First-principles data

the copper tin antimonide CuSn2Sb (R3m, No. 160) (using the AuSn2Sb cell parameters) was studied in BEEF-vdW, where its density of electronic states g(E) within roughly 0.2 eV on either side of the Fermi level equals 0.558 states/eV per atom and its average band velocity magnitude at EF equals 6.442 10⁵ m/s.

C2 Si1 Ti1 (P63mc, No. 186) was studied in r²SCAN, where its bulk modulus B0 equals 189 GPa.

the Hf-Sn compound HfSn2 (I4/mmm, No. 139) (using the NbSn2 cell parameters) was studied in HISS, where its density of electronic states g(E) within roughly 0.2 eV on either side of the Fermi level equals 0.660 states/eV per atom and its average band velocity magnitude at EF equals 6.667 10⁵ m/s.

Cu1 K5 O2 Te1 (P4/mmm, No. 123) was studied in GGA-PBEsol, where its bulk modulus B0 equals 25 GPa.

Ba4 F2 O3 (C2/m, No. 12) was studied in PBEsol+D3, where its volume equals 22.3 Å³/atom.

cubic ZnS ((111) in-plane biaxial strain of +1%) was studied in ωB97X, where its calculated Eg equals 7.89 eV. In the lab, unstrained ZnS (sphalerite, F-43m) shows a band gap of 3.6 eV.

Within DFT-LDA, the Nb-Cu-Ag-Al compound Nb4CuAgAl6 (C2/m, No. 12) is found to have a density of electronic states g(E) within roughly 0.4 eV on either side of the Fermi level of 0.468 states/eV per atom.

C1 Ge1 Si2 (Fmm2, No. 42) was studied in GGA-PBEsol, where its volume equals 16.3 Å³/atom.

Within r2SCAN+D3(BJ)-ATM, the cadmium zinc oxide CdZn3O4 (R3m, No. 160) is found to have a volume of 12.7 Å³/atom.

Within PET-OMAD-S (machine-learned potential), beta-Nb2C is found to have a volume of 13.8 Å³/atom.

Li3Tl2Br5 (C2/m) (+1% biaxial strain in the (001) plane, other dimensions held) was studied in r²SCAN, where its mean nearest-neighbour (NN) spacing equals 2.715 Å, its d_min(Br–first shell) equals 2.520 Å and its maximum distance from Br to its first-shell neighbors equals 2.876 Å.

B1 Mg3 N3 (P63/mmc, No. 194) ((0001) in-plane biaxial strain of -2%) was studied in HSE, where its volume equals 12.0 Å³/atom. When unstrained B1 Mg3 N3 (P63/mmc) is measured, the volume is 12.46 Å³/atom (diffraction).